Calculated properties

Q: What does DFT (PBE) give for the cesium silver vanadium sulfide Cs2AgVS4 (Fddd)?
A: The ΔHf is -1.0 eV per atom.

Task: estimate the revPBE+D3 result for Ba2ZrS4 (I4/mmm).
Answer: cell volume per atom 27 A^3/atom

Q: What does r2SCAN0 give for Bi2Mo3O12 (P21/c) (on the r2SCAN structure)?
A: The calculated energy gap is 4.6 eV.
As measured, it has a band gap of 2.88 eV.

Q: What does BEEF-vdW give for EuF2 (Fm-3m)?
A: The ΔHf is -3.9 eV per atom.
Experiment gives it a formation enthalpy of -1188 kJ/mol, or -4.105 eV/atom (298 K, Knudsen effusion with gas dissociation energy).

Task: estimate the PBE0 result for the gallium chloride GaCl3 (C2/m).
Answer: ΔHf -1.2 eV per atom
In experiments on it, the formation enthalpy is -525 kJ/mol (298 K, thermochemical tables).

Task: estimate the r2SCANh result for Au.
Answer: cell length a 4.119 angstrom
Measurements on it find a = 4.079 Å (fcc, 298 K, X-ray diffraction).

Q: What does revTPSS give for As2O5 (P212121)?
A: The ΔHf is -1.1 eV per atom.
In the lab, it shows a formation enthalpy of -924.9 kJ/mol (orthorhombic, 298.15 K).

Q: What does rVV10 give for 211 MAX phase Nb2AlC (remark: without LO-TO splitting)?
A: The maximum zone-center phonon frequency (no LO-TO splitting) is 612 cm⁻¹.

Task: estimate the BLYP result for Li2In2SiSe6 (Cc).
Answer: ΔHf -0.8 eV per atom

Q: What does BEEF-vdW give for covellite CuS (P63/mmc)?
A: The ΔHf is -0.2 eV per atom.
In the lab, CuS (P63/mmc) shows a formation enthalpy of -54.6 kJ/mol, or -0.283 eV/atom (covellite, 298 K).

Q: What does r2SCANh give for BiTeI (P3m1)?
A: The ΔHf is -0.4 eV per atom.
As measured, it has a formation enthalpy of -82.58 kJ/mol (298 K, EMF data of Aliev and Babanly 2008).

Task: estimate the DFT-LDA result for LiI (Fm-3m).
Answer: orientation-averaged shear modulus G 17.0 GPa, orientation-averaged Young's modulus 41.8 GPa, isotropic Poisson's ratio 0.228, C11 48.7 GPa, C12 14.2 GPa and C13 14.2 GPa
Measurements on it find a shear modulus of 10.89 GPa (rock salt, single crystal, 295 K, Hill average of single-crystal constants, ultrasonic pulse), a Young's modulus of 27.45 GPa (NaCl structure, polycrystal, 298 K, Voigt-Reuss-Hill average of single-crystal constants, from single-crystal elastic constants), a Poisson's ratio of 0.262 (NaCl structure, polycrystal, 298 K, Voigt-Reuss-Hill average of single-crystal constants, from single-crystal elastic constants), a C11 of 28.5 GPa (NaCl type, 298 K, adiabatic) and a C12 of 14 GPa (300 K).